DFT results

With Stillinger-Weber (force field), we obtain for ZnCdSSe (No. 156) (at 4 gigapascals) a min. optical phonon freq. at Γ (imag. as negative) of 58.02 cm-1. With PBE+D3, we obtain for high quartz (SiO$_2$) (ε_[0001] = +0.5%, uniaxial) an average electron effective mass of 0.53 m0. Measurements on SiO2 (amorphous) find an electron mass of 0.5 m_e (film, tunnelling effective mass, thermally grown thin oxide, Fowler-Nordheim tunnelling). Calculations on Al2PAs (Pmn21) with GGA-PBEsol (remark: doubtful) yield a hole effective mass m$_h$* harmonically averaged over directions of 0.444 m0. With PET-OMat-S (machine-learned potential), we obtain for BVSi$_2$ (No. 160) (at 8 gigapascals) an atomic volume of 12 Å^3/atom. Calculations on GeSi3 (P-4m2) (-1.5% biaxial strain in the (100) plane) with B3LYP yield a theoretical energy gap of 1.6 eV. With r2SCANh, we obtain for AlInCu$_2$Se$_4$ (No. 82) a theoretical energy gap of 1.4 eV. With PW91, we obtain for rutile TiO2 (P42/mnm) (remark: without LO-TO splitting) a highest Γ-point phonon frequency of 777 cm-1. Experiment gives it a highest zone-centre phonon of 826 cm⁻¹ (rutile, B2g, highest Raman-active mode). Calculations on α-Ti (P63/mmc) with PET-OMat-S (machine-learned potential) yield an atomic volume of 17 Å^3/atom. When it is measured, the volume is 17.64 Å³/atom (diffraction). With GGA-PBE, we obtain for Al$_4$C$_2$Ge (No. 160) (at 3 gigapascals) a lattice parameter a of 3.203 Å, a unit-cell edge length c of 33.53 Å, a crystal density of 3.422 g/cm³ and a mean distance to the closest neighbouring atom of 2.119 Å. With HSE, we obtain for a sheet of SnO a theoretical energy gap of 4.0 eV. With GGA-PBE, we obtain for WCaSr$_2$O$_6$ (No. 59) an average electron effective mass of 1.28 m0. Calculations on AlGa$_2$In$_3$P$_6$ (No. 8) with r2SCAN+D3(BJ) yield an average electron effective mass of 0.24 m0.